Simulation summary

CrW2HfN2 (space group P4mm, tetragonal)
functional: r2SCAN
volume per atom: 11.8 Å³/atom

purple gold (Al2Au), (111) in-plane biaxial strain of +1%
functional: PBEsol
volume per atom: 18.3 Å³/atom
measured: unstrained Al2Au (Fm-3m): volume 18.00 Å³/atom (diffraction)

Ca3Sn2GeF18 (space group R32)
functional: PBEsol
volume per atom: 14.7 Å³/atom

Ni2MgTe3 (space group P6_322, hexagonal)
functional: PBEsol+SOC
volume per atom: 20.1 Å³/atom

Zr2CrMnCo2 (space group Cmcm)
functional: HSE06
remark: doubtful: the cell isn't fully relaxed
volume per atom: 16.7 Å³/atom

Zn3AuCd2 (space group R-3m, rhombohedral), (0001) in-plane biaxial strain of -1%
functional: SevenNet-l3i5 (machine-learned potential)
volume per atom: 17.7 Å³/atom

U3Si (space group I4/mcm, tetragonal), (100) in-plane biaxial strain of +2.4%
functional: HISS
volume per atom: 19.4 Å³/atom
measured: unstrained U3Si (I4/mcm): volume 19.77 Å³/atom (diffraction)

Zn3Pb3SeTe5 (space group P3m1, trigonal)
functional: PET-MAD-S 1.6 (machine-learned potential)
volume per atom: 35.3 Å³/atom